We ran rMS-RPBEl on a Zr-for-Hf substitution (next to 1 C and 4 N) in Hf$_8$C$_3$N$_4$ (C2/m) (1 of 16 replaced) and found that its density of states within about 0.4 eV of the Fermi energy is 0.237 states/eV per atom. We ran DFT-HSE06 on an As-for-Te substitution in Sc$_2$GeTe (R$\bar{3}$m) (1 of 7 replaced) and found that its density of states within about 0.4 eV of the Fermi energy is 0.182 states/eV per atom. When a Ga-for-W substitution in a sheet of WSeTe (Ga doping level: 6.25%) is calculated with DFT-HSE06, the density of states within about 0.4 eV of the Fermi energy is 0.151 states/eV per atom. We ran DFT-r2SCAN on β-cobalt and found that its density of states within about 0.4 eV of the Fermi energy is 0.742 states/eV per atom, its degree of spin polarisation around E$_F$ is -66.07 % and its maximum local spin moment is 1.874 Bohr magnetons. In the lab, Co (cubic close-packed (fcc), nanocrystalline, Fm-3m) shows an ordered moment of 1.8 μB (film, 21.6 nm, for Co, 300 K, SQUID magnetometry). When a Bi-for-Sn substitution in Zr$_2$Sn (P4/nmm) (1 of 8 replaced) is calculated with BEEF-vdW, the density of states within about 0.4 eV of the Fermi energy is 0.823 states/eV per atom. When a neutral Pd-site vacancy in Pt$_9$Pd$_2$Sb (P4/mmm) (calculated in a cell of 24 atoms) is calculated with r²SCAN+D3(BJ)-ATM+SOC, the density of states within about 0.4 eV of the Fermi energy is 1.002 states/eV per atom. When a Ti-for-Zr substitution in Zr$_2$V$_3$Mn (R$\bar{3}$m) (1 of 8 replaced) is calculated with DFT-HSE06, the density of states within about 0.4 eV of the Fermi energy is 0.783 states/eV per atom. We ran DFT-HSE06 on Pd$_5$S$_2$ (P$\bar{1}$) and found that its density of states within about 0.4 eV of the Fermi energy is 0.383 states/eV per atom. When Cd substituting for Zn in Co3ZnC (Pm-3m) (12.5% Cd) is calculated with DFT-r2SCAN, the density of states within about 0.4 eV of the Fermi energy is 0.783 states/eV per atom, the degree of spin polarisation around E$_F$ is -57.63 %, the total spin moment m$_s$ of the cell is 30.17 Bohr magnetons and the maximum local spin moment is 1.365 Bohr magnetons. When Ba$_2$Pd$_4$AuSn$_3$ (P$\bar{4}$m2) is calculated with optPBE-vdW, the density of states within about 0.4 eV of the Fermi energy is 0.540 states/eV per atom. When a Nb-for-Zr substitution (next to 4 Hf, 4 Zn and 4 Zr) in HfZr$_4$Zn$_3$ (P4/mmm) (1 of 16 replaced) is calculated with DFT-PBEsol (remark: doubtful: it relaxed to a cell whose proportions differ from the given one's by over 8%), the density of states within about 0.4 eV of the Fermi energy is 0.829 states/eV per atom. We ran DFT-HSE06 on tetragonal Ag2MnAlS4 (I-4, No. 82) (remark: doubtful: the average over energy may be far from the value at the Fermi level itself, and can even change the other way) and found that its density of states within about 0.4 eV of the Fermi energy is 0.270 states/eV per atom. When a neutral Cu-on-Pd antisite in La$_5$PdCu$_2$ (Fmmm) (calculated in a cell of 32 atoms) is calculated with r²SCAN+SOC, the density of states within about 0.4 eV of the Fermi energy is 1.169 states/eV per atom. When a Sn-for-Nb substitution (5-fold site) in BaNb$_4$O$_6$ (P4/mmm) (1 of 16 replaced) is calculated with DFT-HSE06, the density of states within about 0.4 eV of the Fermi energy is 0.134 states/eV per atom. We ran r²SCAN+SOC on an Ir-for-Ga substitution in MAX-phase V$_2$GaC (Ir doping level: 12.5%) and found that its density of states within about 0.4 eV of the Fermi energy is 0.550 states/eV per atom. When a neutral Ge-on-Al antisite (next to 6 Al and 8 Co) in Co$_4$Al$_3$Ge (Pmmm) (calculated in a cell of 32 atoms) is calculated with DFT-HSE06, the density of states within about 0.4 eV of the Fermi energy is 0.265 states/eV per atom, the degree of spin polarisation around E$_F$ is 3.76 %, the total spin moment m$_s$ of the cell is 11.22 Bohr magnetons and the maximum local spin moment is 0.939 Bohr magnetons.